corundum-type indium oxide (R$\bar{3}$c), uniaxially strained by +1.5% along [0001]
functional: PBEsol
calculated smallest direct gap: 1.141 eV
lab value: unstrained In2O3 (Ia-3): band gap = 2.6 eV

Al$_2$GaN$_3$ (Cm)
functional: PBEsol
calculated smallest direct gap: 3.270 eV
lab value: Al2GaN3 (alloy, P63mc): band gap = 4.87 eV (film, optical transmittance and reflectance)

Na$_3$Sb (sodium antimonide) (P6$_3$/mmc), at the lattice parameters of Na$_3$As
functional: HSEsol
calculated smallest direct gap: 1.510 eV
lab value: Na3Sb (hexagonal, Na3As type, P63/mmc): band gap = 1.1 eV (n-type)

GeBi$_4$Te$_7$ (P$\bar{3}$m1), (0001) in-plane biaxial strain of +1.5%
functional: PBE
calculated smallest direct gap: 0.345 eV
lab value: unstrained GeBi4Te7 (P-3m1): band gap = 0.21 eV (electrical resistivity)

Zn2HfSnO6 (R3), +3% shear strain between [0001] and [11-20]
functional: HSE06@PBE
calculated smallest direct gap: 4.272 eV

Si$_2$N$_2$O (disilicon dinitride oxide) (Cmc2$_1$), (001) in-plane biaxial strain of -0.5%
functional: revPBE+D3(BJ)
calculated smallest direct gap: 5.582 eV

rutile hafnium oxide, P = 12 GPa
functional: GW (G0W0 from PBE)
calculated smallest direct gap: 5.646 eV
lab value: HfO2 (phase not stated) at ambient pressure: smallest direct gap = 5.9 eV

TlKPb$_2$I$_6$ (P4/mmm)
functional: HSE06
calculated smallest direct gap: 1.951 eV

tausonite (strontium titanate), uniaxially strained by +1.6% along [110]
functional: HSE06
calculated smallest direct gap: 3.518 eV
lab value: unstrained SrTiO3 (cubic perovskite, Pm-3m): smallest direct gap = 3.77 eV (single crystal, 300 K, spectroscopic ellipsometry)

ordered TlCl$_{0.5}$I$_{0.5}$, isolated sheet, biaxial strain ε$_∥$ = +6%
functional: HSE06@PBE
calculated smallest direct gap: 3.329 eV

cubic rubidium cadmium fluoride
functional: HSEsol
calculated smallest direct gap: 6.831 eV

LiAgF$_2$ (R$\bar{3}$m), uniaxially strained by -3% along [1$\bar{1}$00]
functional: r²SCAN
calculated smallest direct gap: 3.527 eV